Computed values

Q: What does SevenNet-0 (machine-learned potential) give for TiCu2Al (F-43m)?
A: The modulus of rigidity (Hill average) is 19.53 GPa, the modulus of elasticity (Hill average) is 55.94 GPa, the stiffness matrix element C11 is 143.0 GPa, the stiffness matrix element C12 is 135.6 GPa, the stiffness matrix element C44 is 48.67 GPa and the Voigt-Reuss-Hill Poisson ratio ν_VRH is 0.432.

Task: estimate the optPBE-vdW result for ZnHgO2 (C2/c) (-1.5% biaxial strain in the (001) plane).
Answer: energy relative to the unstrained structure 2.225 meV per atom and mean in-plane stress (negative in compression) -1.524 GPa

Q: What does DFT-r2SCAN give for Ca2PdNiZn (Imm2) (at 5 GPa)?
A: The lowest zone-center optical phonon frequency (negative if imaginary) is 108.2 cm⁻¹.

Task: estimate the DFT-HSE06 result for Ag3 Ba1 La2 (P4/mmm, tetragonal).
Answer: mean atomic volume 30 Å^3/atom

Task: estimate the DFT-r2SCAN result for KRbSrCd2S4 (Cm).
Answer: average electron effective mass 0.30 mₑ

Q: What does MACE-MPA-0 (machine-learned potential) give for Fe1 O6 Sr2 Y1 (Fm-3m, cubic) (remark: not the ground state)?
A: The compression modulus is 116 GPa.

Task: estimate the DFT-r2SCAN result for Hf2 Ir9 Ti1 (P-3m1, trigonal).
Answer: density of states within about 0.4 eV of the Fermi energy 0.678 states/eV per atom, modulus of rigidity (Hill average) 169.7 GPa, modulus of elasticity (Hill average) 430.4 GPa, maximum phonon frequency at Γ (simulation cell) 238.7 cm⁻¹, mixing energy relative to TiIr3 and HfIr3 in the Pm-3m structure 8.534 meV per atom and Voigt-Reuss-Hill Poisson ratio ν_VRH 0.268

Task: estimate the DFT-PBEsol result for Al3 Fe1 Ti2 (R-3m, rhombohedral).
Answer: density of states within about 0.4 eV of the Fermi energy 1.050 states/eV per atom, spin polarisation in the vicinity of the Fermi level -6.07 %, maximum phonon frequency at Γ (simulation cell) 553.5 cm⁻¹ and largest local magnetic moment (spin contribution) 1.322 μB

Task: estimate the r2SCAN+rVV10 result for Se8 Te3 W1 (R-3m, rhombohedral) (under 3 GPa pressure).
Answer: lowest zone-center optical phonon frequency (negative if imaginary) 50.72 cm⁻¹

Task: estimate the DFT-HSE06 result for MgBi2O6 (P42/mnm) (+3% uniaxial strain along [001], other dimensions held).
Answer: calculated E_gap 0.7 eV
When unstrained MgBi2O6 (trirutile, P42/mnm) is measured, the band gap is 1.66 eV (powder, UV-Vis diffuse reflectance).

Task: estimate the HISS result for In1 Pb1 (P4/mmm, tetragonal).
Answer: calculated E_gap 0.0 eV
Experimentally, In1 Pb1 (phase not stated) has a band gap of 0 eV (a metal, no gap).

Task: estimate the mBEEF result for MnPtO3 (R-3).
Answer: net spin moment 0.0 μ_B/atom

Task: estimate the mBEEF result for In4AlAs5 (I-4).
Answer: enthalpy of formation -0.4 eV atom⁻¹

Q: What does PET-OMat-S (machine-learned potential) give for Al1 B1 Co1 (P4/nmm, tetragonal) (remark: without LO-TO splitting)?
A: The highest phonon wavenumber at q = 0 (without LO–TO splitting) is 572 cm⁻¹.

Q: What does DFT-HSE06 give for LuTaSe4 (P2/c)?
A: The mean atomic volume is 24 Å^3/atom.

Task: estimate the PET-OMat-S (machine-learned potential) result for Al3 Ga1 Mo4 Zr4 (Amm2, orthorhombic) ((001) biaxial strain, ε = +2.4%).
Answer: mean atomic volume 19 Å^3/atom

Task: estimate the HSE06+D3(BJ) result for Sn2TiS2Se4 (P-3m1).
Answer: calculated E_gap 0.8 eV

Q: What does HSE12 give for Ag1 Cs1 H4 N2 (Pm, monoclinic)?
A: The calculated E_gap is 2.8 eV.

Q: What does DFT-PBEsol give for Al2 As2 In3 P3 (Imm2, orthorhombic) ((001) biaxial strain, ε = +2%)?
A: The energy relative to the unstrained structure is 5.481 meV per atom and the mean in-plane stress (negative in compression) is 1.774 GPa.

Q: What does r2SCAN+SOC give for Ir8 Pd1 Pt1 (P4/m, tetragonal)?
A: The density of states within about 0.2 eV of the Fermi energy is 1.002 states/eV per atom.

Task: estimate the DFT-r2SCAN result for Si4 Ta1 Ti1 (Amm2, orthorhombic) (lattice fixed to that of ZrTiSi4).
Answer: avg. NN distance rNN 2.544 angstrom and mean distance between the tantalum site and the 10 closest atoms 2.761 angstrom

Q: What does DFT-r2SCAN give for In1 Li1 Sn1 (F-43m, cubic)?
A: The mass density is 5.838 g/cm3, the avg. NN distance rNN is 2.811 angstrom, the lattice parameter a is 6.492 angstrom and the mean distance between the lithium site and the 8 closest atoms is 2.811 angstrom.
Experimentally, it has a = 6.676 Å (MgAgAs type).

Q: What does DFT-PBEsol give for La4Pt2Cu5Ag (Fmm2)?
A: The compression modulus is 83 GPa.

Task: estimate the DFT-HSE06 result for wurtzite CdSe (P63mc).
Answer: calculated E_gap 1.6 eV
Experimentally, it has a band gap of 1.75 eV (wurtzite, 298 K).

Q: What does HSE03 give for C1 N3 Nb2 W2 (Pmm2, orthorhombic)?
A: The calculated E_gap is 0.0 eV.

Q: What does DFT-r2SCAN give for Cu4 S1 Se1 Te2 (P3m1, trigonal) ((10-10) biaxial strain, ε = +2%)?
A: The lowest zone-center optical phonon frequency (negative if imaginary) is 36.48 cm⁻¹.

Q: What does HISS give for Hf1 Se2 Te2 Zr1 (P-3m1, trigonal)?
A: The calculated E_gap is 0.0 eV.

Q: What does DFT-PBEsol give for Li2SnGeBr6 (R3)?
A: The Debye temperature from elastic wave velocities is 144.3 K.

Q: What does MS0 give for chalcopyrite magnesium germanium diphosphide?
A: The enthalpy of formation is -0.4 eV atom⁻¹.

Task: estimate the PET-OMat-S (machine-learned potential) result for As2 Ni1 Pd1 Zn2 (P-4m2, tetragonal) (-0.75% uniaxial deformation along [100]) (remark: without LO-TO splitting).
Answer: highest phonon wavenumber at q = 0 (without LO–TO splitting) 220 cm⁻¹

Q: What does PET-OMat-S (machine-learned potential) give for MgCd4Te3S2 (Cm)?
A: The modulus of rigidity (Hill average) is 14.40 GPa, the modulus of elasticity (Hill average) is 38.59 GPa, the maximum phonon frequency at Γ (simulation cell) is 330.1 cm⁻¹, the mixing energy relative to MgCd4Te5 and MgCd4S5 in the Imm2 structure is 32.48 meV per atom, the Voigt-Reuss-Hill Poisson ratio ν_VRH is 0.340 and the longitudinal wave velocity of the polycrystalline aggregate is 3.494 km/s.

Q: What does DFT-PBEsol give for Au1 Cu1 Sn1 (I4/mmm, tetragonal) (+3% uniaxial deformation along [110])?
A: The lowest zone-center optical phonon frequency (negative if imaginary) is 23.22 cm⁻¹.